Calculated properties

- In<sub>2</sub>AlGa<sub>13</sub>Sb<sub>16</sub> [Amm2]: HSE calculated widest gap near the Fermi level 0.701 eV, calculated gap between filled and empty levels 0.701 eV
- YAlO<sub>3</sub> (yttrium orthoaluminate), slab cut parallel to the (010) plane, roughly 11 angstroms thick, using the ordered phase's crystallographic axes, outermost oxygen atoms replaced by sulfur: HISS calculated band gap 3.62 eV
- HgGeSe(100) slab [Pmn2<sub>1</sub>], 7.8 Å thin film: GGA-PBEsol electron affinity 4.20 eV
- La<sub>4</sub>YIn<sub>5</sub> [P4/mmm]: optB88-vdW (remark: doubtful: it includes the strain energy of another functional's geometry) formation energy -0.53 eV/atom
- Zr<sub>2</sub>MnPt<sub>9</sub> [P4/mmm], neutral interstitial N atom, 24-atom host supercell: r2SCAN+rVV10 (remark: doubtful: the result may have an error that comes from the set-up or the analysis) largest spin moment on one atom 3.808 μB
- WC-type molybdenum mononitride, La-on-Mo substitution, 25% La doping: r2SCAN+rVV10+SOC density of states within about 0.4 eV of the Fermi level 0.343 states/eV per atom
- WMo<sub>6</sub> [I4/mmm], Nb-on-Mo substitution (site 3 of 3), 8.33% Nb doping: r2SCAN+D3(BJ)+SOC density of states within about 0.4 eV of the Fermi level 0.538 states/eV per atom
- In<sub>3</sub>Ga<sub>4</sub>AlN<sub>8</sub> [R3m], Ge-on-In substitution (site 2 of 3), site fraction 1/9: r2SCAN+rVV10 substitution energy -0.20 eV
- TiRu, slab cut parallel to the (110) plane, about 9 Å thick, with tantalum in place of the outermost titanium: GGA-PBEsol mean distance to the nearest neighbour 2.590 Å, height between the outermost atoms 6.684 Å, distance from a replaced site to the nearest atom of the rest of the film 2.647 Å
- BaS<sub>2</sub> (barium disulfide) [C2/c], (010) face, 4.7 Å thin film: HSE06@PBE calculated band gap 3.07 eV [experiment: BaS2 (C2/c): band gap = 2.72 eV (nanostructure, diffuse reflectance)]
- orthorhombic magnesium silicon nitride [Pna2<sub>1</sub>], Se-on-N substitution (site 1 of 2), site fraction 1/16: HSE calculated widest gap near the Fermi level 3.149 eV, calculated gap between filled and empty levels 1.468 eV, net spin moment of the cell 1 μB, largest spin moment on one atom 0.100 μB [experiment: undoped MgSiN2 (Pna21): band gap = 5.6 eV (X-ray emission and absorption)]
- Sr<sub>2</sub>PbF<sub>6</sub> [Immm]: GGA-PBEsol transverse speed of sound in a polycrystal 2.314 km/s, elastic Debye temperature 304.2 K
- Ir<sub>2</sub>Co<sub>3</sub>Ag(11-20) slab [P3m1], 5.3 Å thin film: SevenNet-0 (machine-learned potential) surface energy 2.15 J/m2
- Ta<sub>3</sub>Mo<sub>5</sub> [Cmmm], neutral Mo antisite on the Ta site (site 2 of 2), 32-atom supercell, Mo-rich conditions: HSE (remark: doubtful: it includes the strain energy of another functional's geometry) formation energy -0.14 eV
- ScHfCuGa [F-43m], (110) surface, 4.6 Å film: HSE largest spin moment on one atom 0.343 μB
- V<sub>2</sub>IrCoGe<sub>2</sub> [Pm], W-on-vanadium substitution (site 2 of 8), site fraction 1/16: AM05 (remark: doubtful: it includes the strain energy of another functional's geometry) substitution energy 1.07 eV
- BaAuNiSn<sub>2</sub>, slab cut parallel to the (100) plane, roughly 9 angstroms thick, using the ordered phase's crystallographic axes, outermost tin atoms replaced by indium: optB86b-vdW work function 3.65 eV
- pyrite-type PbO2 [Pa-3], Ru substituting for Pb, 1 in 8: HSE (remark: doubtful: the moment doesn't fit the electron count, so bands are partly filled on this k-mesh) calculated gap between filled and empty levels 0.000 eV, net spin moment of the cell 2.25 μB, largest spin moment on one atom 1.758 μB
- HfSHBr, 2D sheet: PBEsol+SOC (remark: doubtful) ionization potential 6.53 eV
- Na<sub>4</sub>OI<sub>2</sub>(100) slab [I4/mmm], 4.6 Å thin film: r²SCAN calculated band gap 2.70 eV
- Mg<sub>5</sub>VRh<sub>6</sub> [Cmmm]: r²SCAN volume 14.5 Å³/atom
- Ti<sub>4</sub>MnSe<sub>8</sub>(001) slab [F-43m], 10.4 Å thin film: r²SCAN (remark: doubtful) work function 5.12 eV
- CoPt<sub>2</sub> [I4<sub>1</sub>/amd]: MEAM (force field) volume 14.1 Å³/atom
- CsMnBr<sub>3</sub> (cesium manganese bromide) [P6<sub>3</sub>/mmc]: HISS (remark: not the ground state) calculated band gap 4.71 eV
- MoCo<sub>2</sub>Al [Fm-3m]: GGA-PBEsol elastic constant C12 195.0 GPa, elastic constant C44 131.7 GPa, largest spin moment on one atom 1.116 μB, Poisson's ratio (Hill average) 0.342, longitudinal speed of sound in a polycrystal 6.278 km/s, transverse speed of sound in a polycrystal 3.075 km/s
- Sc2InAlC [P4/mmm], Zn substituting for In, 12.5% Zn: r²SCAN lattice constant a 4.604 Å, lattice constant c 3.985 Å, mean distance from the doped site to its 12 nearest neighbours 3.072 Å, change in volume per atom -0.683 %
- Ta<sub>2</sub>Nb<sub>5</sub>Co<sub>6</sub>(10-11) slab [R-3m], 12.6 Å thin film: GGA-PBEsol density of states within about 0.2 eV of the Fermi level 1.280 states/eV per atom
- Ti<sub>3</sub>Zn<sub>3</sub>N [Fd-3m], Mo-on-Ti substitution, site fraction 1/12: PET-OMat-S (machine-learned potential) substitution energy 0.91 eV
- LiLa2AuO2Te2 [P-4m2], neutral Au-on-Te antisite, 32-atom cell, from the pure elements: HSE (remark: doubtful: it includes the strain energy of another functional's geometry) formation energy 2.35 eV
- Co<sub>2</sub>AlSi(110) slab [Fm-3m], 3.9 Å thin film: HSE (remark: doubtful) work function 4.46 eV
- MnNi<sub>2</sub>Cu(100) slab [I4/mmm], 7.2 Å thin film: r²SCAN density of states within about 0.2 eV of the Fermi level 0.522 states/eV per atom, spin polarisation near the Fermi level -37.17 %, largest spin moment on one atom 4.153 μB
- ScAg<sub>2</sub>Sb [P4/mmm], neutral Sb antisite on the Sc site, 32-atom host supercell, chemical potentials taken from the elemental phases: r2SCAN+SOC (remark: doubtful: it includes the strain energy of another functional's geometry) formation energy 3.66 eV